Task: estimate the optPBE-vdW result for the point defect Ga(Si) (site 2 of 5) in GeSi7 (Pmm2) (on 1 of 28 sublattice sites).
Answer: computed max. energy gap near EF 0.274 eV and computed energy gap between occupied and unoccupied states 0.000 eV

Experimentally, undoped HfS2 (1T octahedral layered, P-3m1) has a band gap of 1.96 eV.
Q: What does DD-RSH-CAM give for the point defect Ge(S) in CdI2-type hafnium disulfide (doped with 5.56% germanium)?
A: The computed max. energy gap near EF is 0.381 eV and the computed energy gap between occupied and unoccupied states is 0.000 eV.

In the lab, HfS3 (P21/m) shows an optical gap of 1.95 eV (ZrSe3 type, diffuse reflectance spectroscopy).
Task: estimate the HSE06+D3(BJ) result for HfS3 (hafnium trisulfide) (P21/m).
Answer: computed max. energy gap near EF 1.962 eV and computed energy gap between occupied and unoccupied states 1.962 eV

Experiment gives Ba2ZnS3 (Pnma) a band gap of 3.18 eV (powder, optical absorption spectrum).
Q: What does GW (G0W0 from r2SCAN) give for Ba2ZnS3 (Pnma)?
A: The computed max. energy gap near EF is 3.177 eV and the computed energy gap between occupied and unoccupied states is 3.177 eV.

Q: What does M06-SX give for the point defect Te(Se) in BeAg2SiSe4 (I-4) (on 1 of 16 sublattice sites)?
A: The computed max. energy gap near EF is 2.593 eV and the computed energy gap between occupied and unoccupied states is 2.593 eV.

Task: estimate the PBEsol result for a sheet of TiMo4S8Se2.
Answer: computed max. energy gap near EF 1.080 eV and computed energy gap between occupied and unoccupied states 0.134 eV

Q: What does RS-DDH give for the point defect N(O) (site 2 of 3) in AgInSe2O8 (C2/m) (on 1 of 32 sublattice sites)?
A: The computed max. energy gap near EF is 3.381 eV, the computed energy gap between occupied and unoccupied states is 3.381 eV, the M_tot per cell is 1 Bohr magnetons and the max. atomic spin moment ms is 0.509 Bohr magnetons.

Task: estimate the HSE06 result for the point defect Te(Cd)^0 in Mg2CdZnTe4 (R3m) (calculated in a cell of 32 atoms).
Answer: computed max. energy gap near EF 1.169 eV and computed energy gap between occupied and unoccupied states 1.169 eV

Q: What does HSE06 give for the point defect V(Al)^0 (site 3 of 4) in Sc3InAl4N8 (Pm) (calculated in a cell of 48 atoms)?
A: The computed max. energy gap near EF is 1.689 eV, the computed energy gap between occupied and unoccupied states is 0.595 eV, the M_tot per cell is 3 Bohr magnetons and the max. atomic spin moment ms is 0.587 Bohr magnetons.

When undoped ZnAs2 (monoclinic, P21/c) is measured, the band gap is 1.05 eV (exciton optical spectroscopy).
Task: estimate the PBE0 result for Cl substituting for As (site 3 of 4) in ZnAs2 (P21/c) (1 in 16).
Answer: computed max. energy gap near EF 1.671 eV and computed energy gap between occupied and unoccupied states 1.671 eV

Experimentally, undoped AlN (wurtzite, P63mc) has a band gap of 6.02 eV (298 K).
Q: What does PBEsol give for the point defect V(Al)^0 (site 1 of 5) in AlN (aluminum nitride) (R3m) (calculated in a cell of 70 atoms)?
A: The computed max. energy gap near EF is 2.769 eV and the computed energy gap between occupied and unoccupied states is 0.700 eV.

Q: What does r2SCAN+rVV10 give for the point defect B(Ga) (site 2 of 2) in Ga3AlP2Sb2 (Cmm2) (on 1 of 12 sublattice sites)?
A: The computed max. energy gap near EF is 0.567 eV and the computed energy gap between occupied and unoccupied states is 0.567 eV.

Q: What does HISS give for Sb substituting for Ge in Na2TiGeO5 (P4/nmm) (1 in 4)?
A: The computed max. energy gap near EF is 3.636 eV, the computed energy gap between occupied and unoccupied states is 1.626 eV, the M_tot per cell is 1 Bohr magnetons and the max. atomic spin moment ms is 0.139 Bohr magnetons.

Q: What does DD-RSH-CAM give for Sb substituting for Te (4-fold site) in Ca2NiTe4O10Cl2 (P-1) (1 in 8) (remark: doubtful)?
A: The computed max. energy gap near EF is 2.463 eV.

Q: What does HSE06 give for Li2NiO3 (C2/m)?
A: The computed max. energy gap near EF is 2.977 eV and the computed energy gap between occupied and unoccupied states is 2.977 eV.

Q: What does HISS+SOC give for Cd5HgS3Se3 (P3m1)?
A: The computed max. energy gap near EF is 1.260 eV and the computed energy gap between occupied and unoccupied states is 1.260 eV.